First-principles data

Crystal & Symmetry & Functional & Result & experiment \\
\hline
CuMgPd₂ & I4/mmm, #139 & r2SCAN meta-GGA & cell parameter a 4.242 Å; lattice constant c 12.63 Å & - \\
Br₆Cs₂U & Fm3̄m, #225 & DFT (PBEsol) & cell parameter a 11.00 Å; D_calc 4.907 g/cc; mean nearest-neighbor separation 3.002 Å; minimum interatomic distance 2.749 Å & a = 11.07 Å (X-ray powder diffraction) \\